{"formula": "AlRh2Ta", "sg": "I4/mmm", "xc": "DFT (r2SCAN)", "unit-cell edge length a [angstrom]": 4.056, "unit cell dimension c [angstrom]": 7.177}
{"formula": "Ba2HFBr2", "sg": "P-4m2", "case": "Br-site Se, 1 in 8", "xc": "DFT (r2SCAN)", "unit-cell edge length a [angstrom]": 4.535, "unit cell dimension c [angstrom]": 7.424, "mean dopant–neighbour distance over the 9 closest atoms [angstrom]": 3.355, "relative change in volume per atom [%]": 0.320}
{"formula": "GaB2As2Sb", "sg": "Imm2", "xc": "DFT (r2SCAN)", "unit-cell edge length a [angstrom]": 3.641, "lattice constant b [angstrom]": 11.19, "unit cell dimension c [angstrom]": 5.258, "mass density [g/cm^3]": 5.629, "avg. NN distance r_NN [angstrom]": 2.178, "minimum interatomic distance [angstrom]": 2.086}
{"formula": "NbMo2SiC4", "sg": "P3m1", "case": "Ge substituting for C (next to 3 Nb and 1 Si), 1 in 16", "xc": "DFT (r2SCAN)", "unit-cell edge length a [angstrom]": 3.236, "unit cell dimension c [angstrom]": 11.35, "mean dopant–neighbour distance over the 4 closest atoms [angstrom]": 2.445, "relative change in volume per atom [%]": 2.551}
{"formula": "Ag6Au2Mn", "sg": "C2/m", "xc": "DFT (PBEsol)", "unit-cell edge length a [angstrom]": 12.35, "lattice constant b [angstrom]": 3.969, "unit cell dimension c [angstrom]": 6.384, "mass density [g/cm^3]": 12.28, "avg. NN distance r_NN [angstrom]": 2.809, "cell angle beta (conventional cell) [deg]": 108.7}
{"formula": "ZnS", "sg": "P3m1", "case": "As substituting for Zn (site 1 of 8), 1 in 24", "xc": "DFT (r2SCAN)", "unit-cell edge length a [angstrom]": 3.815, "unit cell dimension c [angstrom]": 25.18, "mean dopant–neighbour distance over the 4 closest atoms [angstrom]": 2.577, "relative change in volume per atom [%]": 1.348}
{"formula": "ordered Cd0.5Zn0.5Si0.5Ge0.5As2", "sg": "I-4", "xc": "DFT (r2SCAN)", "unit-cell edge length a [angstrom]": 5.780, "unit cell dimension c [angstrom]": 11.14}
{"formula": "Sn3InPd4Ba2", "sg": "C222", "case": "Pd-site Au (site 2 of 3), 1 in 12", "xc": "DFT (PBEsol)", "unit-cell edge length a [angstrom]": 6.671, "lattice constant b [angstrom]": 6.699, "unit cell dimension c [angstrom]": 10.69, "mean dopant–neighbour distance over the 4 closest atoms [angstrom]": 2.747, "relative change in volume per atom [%]": 0.543}
{"formula": "hexagonal NiAgO2", "sg": "P63/mmc", "xc": "DFT (r2SCAN)", "unit-cell edge length a [angstrom]": 2.924, "unit cell dimension c [angstrom]": 12.22, "experiment": "a = 2.937, c = 12.237 Å (powder)"}
{"formula": "MgC2", "sg": "P42/mnm", "case": "Mg-site Te, 1 in 8", "xc": "hybrid DFT (HSE06)", "unit-cell edge length a [angstrom]": 4.010, "unit cell dimension c [angstrom]": 4.950, "mean dopant–neighbour distance over the 2 closest atoms [angstrom]": 2.290, "relative change in volume per atom [%]": 4.443}
{"formula": "Pd2AgCu3", "sg": "P4/mmm", "xc": "DFT (r2SCAN)", "unit-cell edge length a [angstrom]": 3.020, "unit cell dimension c [angstrom]": 8.930, "mass density [g/cm^3]": 10.43, "avg. NN distance r_NN [angstrom]": 2.586, "minimum interatomic distance [angstrom]": 2.569}
{"formula": "Sn2Pd4Ca3", "sg": "C2/m", "xc": "DFT (r2SCAN)", "unit-cell edge length a [angstrom]": 10.36, "lattice constant b [angstrom]": 4.535, "unit cell dimension c [angstrom]": 8.767}